Computed values

[DFT-HSE06] CrSnSbO6 (P42nm): volume = 11.1 Å³ per atom
[DFT-r2SCAN] CeRu2Si2 (I4/mmm): volume = 17.1 Å³ per atom [experiment: volume 17.15 Å³/atom (diffraction)]